Calculated properties

We ran HSE06 on TaNbO5 in P4/nmm and found that its calculated bandgap is 4.2 eV.

We ran r²SCAN on the tungsten iron antimonide W$_2$Fe$_3$Sb in No. 194 and found that its calculated bandgap is 0.0 eV.

We ran optB88-vdW on SrCaAuN in Cmcm and found that its calculated bandgap is 0.0 eV.

When Hf$_4$ZrTiN$_4$O$_6$ in No. 8 (at 6 GPa) is calculated with HSE06, the calculated bandgap is 3.5 eV.

When Zn$_3$HgSe$_2$Te$_2$ in No. 38 is calculated with HSE06, the calculated bandgap is 1.3 eV.

We ran r²SCAN on the scandium titanium phosphide Sc$_8$TiP$_6$ in No. 148 (at 1.5 GPa) and found that its calculated bandgap is 0.0 eV.

In the lab, Pt (Fm-3m) shows a band gap of 0 eV (a metal, no gap). We ran GGA-PBEsol on Pt in R-3m and found that its calculated bandgap is 0.0 eV.

We ran GLLB-SC on Be$_2$SnGePAs$_3$ in No. 1 (at 0.5 GPa) and found that its calculated bandgap is 1.2 eV.

We ran PBEsol+SOC on SnW$_3$Se$_5$Te$_3$ in No. 156 (on the lattice of VW3Se5Te3) and found that its calculated bandgap is 0.0 eV.

We ran BEEF-vdW on the calcium copper aluminum germanide CaCuAl$_4$Ge$_2$ in No. 166 and found that its calculated bandgap is 0.0 eV.

When CaPO$_3$ in No. 148 is calculated with PBEsol+D3(BJ), the calculated bandgap is 1.7 eV.

When CBrAs in No. 160 is calculated with HSE06+D3, the calculated bandgap is 4.0 eV.

We ran B1WC on Pb$_2$Zn$_2$STe$_3$ in No. 160 and found that its calculated bandgap is 1.2 eV.

We ran r2SCAN+D3(BJ) on BiInOS$_2$ in No. 129 and found that its calculated bandgap is 1.2 eV.

When Sc$_5$CuSe$_6$S$_2$ in No. 160 is calculated with HSE06, the calculated bandgap is 2.0 eV.

Measurements on unstrained GeS2 (amorphous, glass) find an optical gap of 3.2 eV (approximate). When germanium disulfide (GeS$_2$) in No. 14 (on the lattice of SiS2) is calculated with GGA-PBEsol, the calculated bandgap is 2.0 eV.

When Tl$_3$AsS$_3$ in No. 160 (-1.6% biaxial strain in the (0001) plane) is calculated with GW (G0W0 from PBE), the calculated bandgap is 1.3 eV.

We ran HISS on LiLa2FeO6 in R-3 (+1.5% uniaxial strain along [0001], other dimensions held) (remark: not the ground state) and found that its calculated bandgap is 3.0 eV.

We ran sX-LDA on Pb$_3$Hg$_3$S$_2$Te$_4$ in No. 156 (on the lattice of Cd3Hg3S2Te4) and found that its calculated bandgap is 0.0 eV.

When the vanadium niobium aluminum nitride V$_3$NbAl$_2$N$_2$ in No. 156 (-1.5% biaxial strain in the (11-20) plane) is calculated with GGA-PBEsol, the calculated bandgap is 0.0 eV.

Measurements on BaTiSe3 (P63/mmc) find a band gap of 0.2 eV (polarised FTIR transmission). We ran optB88-vdW+SOC on hexagonal barium titanium selenide and found that its calculated bandgap is 0.0 eV.

We ran GGA-PBEsol on aluminum monoxide (AlO) in No. 44 (-1% biaxial strain in the (010) plane) and found that its calculated bandgap is 2.1 eV.

When Cu3AsS4 (phase not stated) is measured, the band gap is 1.24 eV (298 K). We ran r²SCAN on Cu3AsS4 in Pmc21 and found that its calculated bandgap is 0.0 eV.

We ran LDA on Hg$_4$Se$_3$S in No. 9 and found that its calculated bandgap is 1.0 eV.